Calculated properties

## Fe2Ga2Te5 (P-4)
r²SCAN+rVV10 results
ρ: 5.77 g/cm³
E_hull (compound itself excluded from the hull): 24 meV/atom
E_coh per atom: 3.39 eV per atom
DOS at the Fermi level: 0.09 per eV per atom

## C-type FeP3O9
r²SCAN+U results
ρ: 3.05 g/cm³
E_hull (compound itself excluded from the hull): -67 meV/atom
measured: FeP3O9 (amorphous): density = 2.8 g/cm³ (melt-quenched glass)

## YFeGe (Cmcm)
r2SCAN results
average volume per atom: 19.2 Å³/atom

## LiMg2Si4N7 (P21)
HSE06 results
average volume per atom: 10.1 Å³/atom

## VO (C2/m)
r2SCAN results
average volume per atom: 10.2 Å³/atom
measured: VO (Fm-3m): volume = 8.74 Å³/atom (diffraction)

## Mg2Ga2O3 (C2/m)
r2SCAN results
ΔE_f: -2.14 eV per atom

## CoAlCr2N4 (R-3m)
r2SCAN results
highest magnetic moment on any atom: 2.33 μ_B
μ_0M_s: 0.00 T
ferromagnetic stabilization energy relative to the lowest competing magnetic order: -134 meV per magnetic atom

## Cu3FeGa2Rh2O9 (P-6m2)
r²SCAN+U+rVV10 results
shear modulus: 51 GPa
E: 141 GPa